DFT results

In the lab, HgI (I4/mmm) shows a highest zone-centre phonon of 194 cm⁻¹ (Raman and infrared spectroscopy). optB88-vdW predicts that HgI (Cmme) (remark: without LO-TO splitting) has a highest Γ-point phonon frequency of 117 cm-1. HSE06 predicts that SnCu2LaGe (I4mm, No. 107) has a calculated band gap of 0.00 eV. r²SCAN predicts that CdZn3S3Te (P3m1) (remark: without LO-TO splitting) has a highest Γ-point phonon frequency of 328 cm-1. HSE06 gives Sn2ZnCdSb4 (I-4, No. 82) (at a pressure of 4.5 GPa) a V/N of 30.6 Å^3/atom.